{"formula": "Al5CuMo2", "sg": "P4/mmm, no. 123", "case": "Hg atom occupying an Al lattice site (next to 6 Al, 2 Cu and 4 Mo), with 20% mercury", "xc": "r²SCAN", "a [angstrom]": 3.777, "c [angstrom]": 8.555, "⟨dNN⟩ (dopant site, 12-fold coordination) [angstrom]": 2.850, "volume change per atom [%]": 5.285}
{"formula": "ZnCd2MgS4", "sg": "Pm, no. 6", "xc": "r²SCAN", "a [angstrom]": 6.599, "lattice parameter b [angstrom]": 4.025, "c [angstrom]": 6.992}
{"formula": "SnGeO4", "case": "(100)-cut slab, approximately 10 Å in thickness, {110}-oriented with respect to the parent tetragonal axes", "xc": "GGA-PBEsol", "a [angstrom]": 3.061, "lattice parameter b [angstrom]": 6.562, "mean nearest-neighbour (NN) spacing [angstrom]": 1.913, "geometric thickness (center to center of the outermost atoms) [angstrom]": 9.148}
{"formula": "tetragonal WSi2", "experiment": "a = 3.211, c = 7.829 Å (C11, tetragonal)", "xc": "GGA-PBEsol", "a [angstrom]": 3.204, "c [angstrom]": 7.819}
{"formula": "NbTaSe2Te2", "sg": "P-6m2, no. 187", "xc": "PBE+D3(BJ)", "a [angstrom]": 3.509, "c [angstrom]": 13.10}
{"formula": "Ru3TiO8", "sg": "Cmmm, no. 65", "case": "Cl atom occupying an O lattice site (site 3 of 3), on 1 of 16 sublattice sites", "xc": "GGA-PBEsol", "a [angstrom]": 6.756, "lattice parameter b [angstrom]": 6.532, "c [angstrom]": 5.862, "⟨dNN⟩ (dopant site, 3-fold coordination) [angstrom]": 2.235, "volume change per atom [%]": 3.777}
{"formula": "Ge5Si3", "sg": "P3m1, no. 156", "case": "Al atom occupying a Ge lattice site (site 3 of 5), with 5% aluminum", "xc": "r²SCAN", "a [angstrom]": 3.933, "c [angstrom]": 12.97, "⟨dNN⟩ (dopant site, 4-fold coordination) [angstrom]": 2.434, "volume change per atom [%]": 0.260}
{"formula": "GeS2", "sg": "Ibam, no. 72", "case": "ε_biaxial = -2.4%, strain plane (001)", "xc": "rVV10", "a [angstrom]": 5.658, "lattice parameter b [angstrom]": 8.782, "c [angstrom]": 5.961}
{"formula": "SnGeSiN4", "sg": "I2_12_12_1, no. 24", "xc": "GGA-PBEsol", "a [angstrom]": 6.800, "lattice parameter b [angstrom]": 6.939, "c [angstrom]": 6.989}
{"formula": "PbSO3", "sg": "P2_1/m, no. 11", "experiment": "a = 4.542, b = 5.333, c = 6.413 Å (single crystal, X-ray diffraction, on the paper's own axes), density 6.37 g/cm³ (scotlandite, measured specific gravity)", "xc": "GGA-PBE", "a [angstrom]": 4.560, "lattice parameter b [angstrom]": 5.414, "c [angstrom]": 6.533, "crystallographic density Dx [g/cm³]": 6.183, "mean nearest-neighbour (NN) spacing [angstrom]": 1.759, "β (conventional cell) [°]": 106.9}
{"formula": "VTa5", "sg": "P2/m, no. 10", "xc": "r²SCAN", "a [angstrom]": 2.838, "lattice parameter b [angstrom]": 4.608, "c [angstrom]": 7.978, "crystallographic density Dx [g/cm³]": 15.21, "mean nearest-neighbour (NN) spacing [angstrom]": 2.779, "average nearest-neighbor distance around V (CN = 8) [angstrom]": 2.788}
{"formula": "NaLiAl2O4", "sg": "Pc", "xc": "GGA-PBE", "a [angstrom]": 5.095, "lattice parameter b [angstrom]": 6.840, "c [angstrom]": 5.426}
{"formula": "Al4GaAs5", "sg": "R3m, no. 160", "xc": "GGA-PBE", "a [angstrom]": 4.057, "c [angstrom]": 49.65, "crystallographic density Dx [g/cm³]": 3.888, "mean nearest-neighbour (NN) spacing [angstrom]": 2.482, "closest atom–atom distance [angstrom]": 2.480}
{"formula": "wurtzite AlP", "xc": "r²SCAN", "a [angstrom]": 3.862, "c [angstrom]": 6.346}
{"formula": "Zn3MgO4", "sg": "Amm2, no. 38", "xc": "r²SCAN", "a [angstrom]": 3.261, "lattice parameter b [angstrom]": 7.802, "c [angstrom]": 7.785, "crystallographic density Dx [g/cm³]": 4.770, "mean nearest-neighbour (NN) spacing [angstrom]": 1.944, "average nearest-neighbor distance around Zn (CN = 4) [angstrom]": 1.980}
{"formula": "CrMoO6", "sg": "Pm", "xc": "PBE+D3(BJ)", "remark": "doubtful", "a [angstrom]": 4.241, "c [angstrom]": 4.945}
{"formula": "MoWS4", "case": "In atom occupying a W lattice site in a sheet, on 1 of 6 sublattice sites", "xc": "GGA-PBE", "a [angstrom]": 3.233, "lattice parameter b [angstrom]": 5.608, "geometric thickness (center to center of the outermost atoms) [angstrom]": 3.180, "⟨dNN⟩ (dopant site, 6-fold coordination) [angstrom]": 2.612, "areal strain based on area per atom [%]": 3.141}
{"formula": "MgZnO2", "sg": "P-4m2", "xc": "GGA-PBEsol", "a [angstrom]": 3.251, "c [angstrom]": 4.482}
{"formula": "Sn2VSc", "sg": "Pmn2_1, no. 31", "xc": "GGA-PBEsol", "a [angstrom]": 4.242, "lattice parameter b [angstrom]": 7.078, "c [angstrom]": 5.477, "crystallographic density Dx [g/cm³]": 6.731, "mean nearest-neighbour (NN) spacing [angstrom]": 2.754, "closest atom–atom distance [angstrom]": 2.706}
{"formula": "thenardite (Na2SO4)", "sg": "Fddd", "experiment": "a = 5.86 Å (oF56, on the paper's own axes), density 2.698 g/cm³ (thenardite)", "xc": "LDA", "a [angstrom]": 5.755, "lattice parameter b [angstrom]": 9.539, "c [angstrom]": 12.06, "crystallographic density Dx [g/cm³]": 2.851, "mean nearest-neighbour (NN) spacing [angstrom]": 1.707, "closest atom–atom distance [angstrom]": 1.482}
{"formula": "dolomite (MgCaC2O6)", "experiment": "a = 4.81, c = 16.01 Å (dolomite)", "xc": "r²SCAN", "a [angstrom]": 4.817, "c [angstrom]": 15.90}
{"formula": "NiTiGe2", "sg": "Pmn2_1, no. 31", "xc": "GGA-PBEsol", "a [angstrom]": 3.868, "lattice parameter b [angstrom]": 5.769, "c [angstrom]": 5.130, "crystallographic density Dx [g/cm³]": 7.306, "mean nearest-neighbour (NN) spacing [angstrom]": 2.440, "closest atom–atom distance [angstrom]": 2.401}
{"formula": "Mo3WS8", "sg": "Pmm2, no. 25", "case": "Cr atom occupying a Mo lattice site (site 3 of 3), on 1 of 6 sublattice sites", "xc": "PBE+D3(BJ)", "remark": "doubtful", "a [angstrom]": 3.137, "lattice parameter b [angstrom]": 12.07, "c [angstrom]": 5.431, "⟨dNN⟩ (dopant site, 6-fold coordination) [angstrom]": 2.324, "volume change per atom [%]": -1.104}
{"formula": "rutile GeO2", "case": "Sb atom occupying a Ge lattice site, -2% biaxial strain in the (001) plane, 1/8 doping", "xc": "GGA-PBE", "a [angstrom]": 4.396, "c [angstrom]": 3.055, "⟨dNN⟩ (dopant site, 6-fold coordination) [angstrom]": 2.002, "volume change per atom [%]": 3.563}